[LDA] TiPtSi (titanium platinum silicide) (P63mc, no. 186): average volume per atom = 14.7 Å^3/atom
[HSE06] Au-Zn compound Au3Zn (P-6m2, no. 187): average volume per atom = 16.8 Å^3/atom [measured: Au3Zn (Cmce): volume = 16.26 Å³/atom (diffraction)]
[rVV10] BiSbOS2 (P4/nmm, no. 129): average volume per atom = 21.8 Å^3/atom
[PET-OMAD-S (machine-learned potential)] Ta2O5 (tantala) (Pmmn, no. 59), -0.8% (100) biaxial strain: average volume per atom = 13.6 Å^3/atom [measured: unstrained Ta2O5 (Pmmm): volume = 12.73 Å³/atom (diffraction)]
[PBEsol] ordered GaAlTe2.5Se0.5 (P1, no. 1): average volume per atom = 30.2 Å^3/atom
[MACE-MPA-0 (machine-learned potential)] Hf-Ru-Cu compound Hf3Ru2Cu (P4/mmm, no. 123): average volume per atom = 17.1 Å^3/atom
[r2SCAN+rVV10] Ge2MnSe4 (R-3m, no. 166), P = 2 GPa: average volume per atom = 21.0 Å^3/atom
[OFR2] Pb2AlTaO6 (lead aluminum tantalum oxide) (Fm-3m, no. 225): average volume per atom = 12.0 Å^3/atom
[r²SCAN] Ga2CuPSe2 (I-4m2, no. 119): average volume per atom = 21.3 Å^3/atom
[PBEsol] Zn3Al5 (R-3m): average volume per atom = 15.5 Å^3/atom
[PET-OMat-S (machine-learned potential)] CoPtSi2 (cobalt platinum silicide) (Pmc21, no. 26): average volume per atom = 13.5 Å^3/atom
[r²SCAN] Ti-Zn compound TiZn2 (P-62m, no. 189): average volume per atom = 14.8 Å^3/atom [measured: TiZn2 (P63/mmc): volume = 15.19 Å³/atom (diffraction)]
[r²SCAN] Cu3Sn2S2 (copper tin sulfide) (R-3m, no. 166): average volume per atom = 17.8 Å^3/atom
[PBEsol] CaMgS2 (calcium magnesium sulfide) (P4/mmm, no. 123): average volume per atom = 20.1 Å^3/atom
[PBEsol] SrMgTaPt2 (I-4m2): average volume per atom = 21.1 Å^3/atom
[PBEsol] ordered Mg0.5Hg0.25Zn0.25Te0.75Se0.25 (Pm, no. 6): average volume per atom = 30.5 Å^3/atom
[SevenNet-0 (machine-learned potential)] Zr6Cr3Ir2Au (Cmmm): average volume per atom = 17.8 Å^3/atom
[HISS] IrGaGe (F-43m): average volume per atom = 16.7 Å^3/atom
[LDA] KAgZn3O4 (Cm): average volume per atom = 12.9 Å^3/atom
[r²SCAN] AlMoB MAB phase (Cmcm, no. 63): average volume per atom = 11.6 Å^3/atom [measured: volume = 11.61 Å³/atom (diffraction)]
[PBEsol] TiAg (Pmma): average volume per atom = 16.3 Å^3/atom [measured: TiAg (P4/mmm): volume = 17.17 Å³/atom (diffraction)]
[PBEsol] Cd2Nb2S7 (C2/m): average volume per atom = 25.8 Å^3/atom
[LDA] EuGe2-type calcium disilicide: average volume per atom = 20.1 Å^3/atom [measured: volume = 22.25 Å³/atom (diffraction)]
[SevenNet-l3i5 (machine-learned potential)] CdSn4Se5 (I4/m): average volume per atom = 26.9 Å^3/atom
[GFN1-xTB (tight binding)] Ge2Si (I41/amd, no. 141), +2% (110) biaxial strain: average volume per atom = 24.0 Å^3/atom
[mBEEF] ordered Ga0.75Al0.25Sb0.25As0.75 (Amm2, no. 38): average volume per atom = 24.5 Å^3/atom
[PBEsol] Ga4In2P3As3 (P3m1, no. 156): average volume per atom = 23.1 Å^3/atom
[LDA] Cs-Mg-Bi compound CsMg4Bi3 (P4/mmm, no. 123): average volume per atom = 31.7 Å^3/atom
[HSE06] Ca2SnO4 (calcium orthostannate) (Pbam, no. 55), +1.5% (001) biaxial strain: average volume per atom = 13.3 Å^3/atom [measured: unstrained Ca2SnO4 (Pbam): volume = 13.02 Å³/atom (diffraction)]
[AM05] Pd5Ag3 (Cmmm): average volume per atom = 15.2 Å^3/atom
[r²SCAN] Cd2ZnC3N6 (C2/m, no. 12), P = 16 GPa: average volume per atom = 10.6 Å^3/atom
[AM05] BaRhSi3 (barium rhodium silicide) (I4mm, no. 107): average volume per atom = 18.9 Å^3/atom